Computed values

| Crystal | Space group | Method | Volume per atom [Å³ per atom] | expt. |
|---|---|---|---|---|
| TaP | I41md | r²SCAN | 16 | - |
| BaAg2Zn2 | I4/mmm | PBEsol | 22 | - |
| Sc4Cu3AuGa4 | Pm | r²SCAN | 17 | - |
| NaGeP | P63mc | r²SCAN | 22 | - |
| UFe2CSi | Cmcm | PBEsol | 12 | - |
| L12 CrPt3 | Pm-3m | PBEsol | 14 | volume 14.52 Å³/atom (diffraction) |
| ScNbFeSi2 | C2/m | PBEsol | 15 | - |
| Pt4Zn3Al | Fmmm | SevenNet-0 (machine-learned potential) | 15 | - |